crystal  symmetry  system  theory  atomic volume [Å^3/atom]  observed
NiCo(CN2)2  P-6m2  -  r²SCAN+rVV10  9.8  -
SrCuAs  P63/mmc  -  HSE06  22.6  -
Th2Ru3Ir3B4  Cmmm  -  r2SCAN  13.6  -
NbZn3Ga3  R-3m  -  r2SCAN  16.7  -
CsNdO2  P63/mmc  -  r²SCAN+rVV10  20.0  volume 20.03 Å³/atom (diffraction)
Sr2AuTaO6  I4/m  -  r²SCANh  13.6  -
Cu2Sb-type dimanganese antimonide  -  -  r2SCAN  18.8  volume 18.17 Å³/atom (diffraction)
Hf2Ti2C3S  P63/mmc  -  r2SCAN  12.5  -
LuNiC2  Amm2  -  PBE  11.6  -
Ca2La3Pb3I  P63/mcm  -  PBE  33.1  -
KNb2O3N  Pm  no spin  r²SCAN+rVV10  15.3  -
KNbV2O8  R-3m  -  r²SCAN+rVV10  16.6  -
RbBaPaZrO6  P4/nmm  -  r2SCAN  15.9  -
Mn3CrSe4  Pmn21  -  r2SCAN  24.8  -
ScCoGe  Pnma  -  r2SCAN  15.4  -
EuCuSn  P63/mmc  -  r²SCAN+rVV10  24.1  -
Li8MgGe  R-3m  -  PBE  17.7  -
titanium monohydride  P-42m  -  r2SCAN  9.9  -
Be4SeF6  F-43m  -  r2SCAN  16.0  -
CsZnFeTe3  Pmm2  -  r²SCAN+rVV10  32.9  -
Mn2IrPt  Fm-3m  -  PBE  14.5  -
LaAu2  P-62m  -  r2SCAN  23.8  -
Cs2NaAgCl6  I4/mmm  -  HSEsol  29.0  -
sodium zinc pyrophosphate  P42/mnm  -  r2SCAN  12.7  volume 12.65 Å³/atom (diffraction)